DFT results

compound, space group, theory, Fe spin magnetic moment ms [Bohr magnetons], experiment
β-iron monoboride, Pnma, r2SCANh, 2.59, "ordered moment = 1.1 μB (for Fe, 4 K, magnetisation)"